First-principles data

r2SCAN+rVV10 run on PtHgSe3 in R-3 finished: volume per atom = 23 A^3/atom
r2SCAN+rVV10 run on Au2ThCl6 in Ibam finished: E_f = -1.5 eV per atom
r²SCAN run on Ti4CN3 in Pm-3m finished: crystal density = 5.30 g/cm³, energy relative to competing phases = 5 meV per atom, cohesive energy Ec = 6.82 eV per atom, D(EF) = 0.36 per eV per atom
HSE06 run on Be3As2 in I41/acd finished: calculated Eg (direct) = 1.23 eV
GGA-PBE run on WC-type vanadium nitride in P-6m2 finished: G-modulus = 260 GPa, modulus of elasticity in tension = 618 GPa; vs experiment: VN (Fm-3m): shear modulus 159 GPa (isotropic average); VN (NaCl type, Fm-3m): Young's modulus 357 GPa
r²SCAN run on MoCsSe2 in Immm finished: crystal density = 4.74 g/cm³, energy relative to competing phases = 156 meV per atom, cohesive energy Ec = 3.68 eV per atom, D(EF) = 0.38 per eV per atom
r²SCAN run on NaMnGe in P4/nmm finished: total magnetic moment per atom = 1.3 μ_B/atom
HSE06 run on AcSeBr in P21/c finished: calculated Eg (direct) = 3.69 eV
PBEsol, on the structure from r2SCAN, of the electrons alone run on K2Cu2Cd(CN)6 in C2/m finished: index of refraction (GGA-PBEsol) = 1.680, PBEsol-calculated refractive-index anisotropy Δn = 0.267
GGA-PBE run on Sm2O3 (samarium oxide) in C2/m finished: E_f = -3.4 eV per atom; vs experiment: formation enthalpy -1815.4 kJ/mol (B-type monoclinic)
r2SCAN+rVV10 run on FeTlSe2 in Fdd2 finished: volume per atom = 28 A^3/atom; vs experiment: FeTlSe2 (C2/m): volume 25.75 Å³/atom (diffraction)
an optimally tuned hybrid (PBE-based) run on K2NiF4-type rubidium tetrafluorozincate in I4/mmm finished: tuned amount of Fock exchange in the short range = 42.4 %, quadratic spread of the Wannier function used to tune the functional = 0.87 Å²